TiTa4NbC6 in Cm, -1.5% strain applied along the [010] axis
functional: PET-OMAD-S (machine-learned potential)
mean atomic volume: 10.7 Å³/atom

Cu3Au-type SnPt3
functional: r²SCAN+rVV10
mean atomic volume: 16.2 Å³/atom
measured: volume 16.00 Å³/atom (diffraction)

K2Ag2SeTe in P4mm, +0.8% uniaxial strain along [001]
functional: GGA-PBE
mean atomic volume: 29.5 Å³/atom

In6PAs5 in P3m1, (0001) biaxial strain, ε = +1.2%
functional: r²SCAN+D3(BJ)-ATM
mean atomic volume: 28.2 Å³/atom

t-tellurium, (0001) biaxial strain, ε = +1.6%
functional: PBE+D3
mean atomic volume: 34.1 Å³/atom
measured: unstrained Te (P3121): volume 33.99 Å³/atom (diffraction)

LiLaMn2F8 in I422
functional: PBE+U
mean atomic volume: 13.4 Å³/atom

MoSi2-type Hf2Cu in I4/mmm
functional: AM05
mean atomic volume: 17.9 Å³/atom
measured: volume 18.64 Å³/atom (diffraction)

Ta2O5 (tantalum pentoxide) in Pmm2, -0.8% strain applied along the [010] axis
functional: GGA-PBE
mean atomic volume: 12.7 Å³/atom
measured: unstrained Ta2O5 (Pmmm): volume 12.73 Å³/atom (diffraction)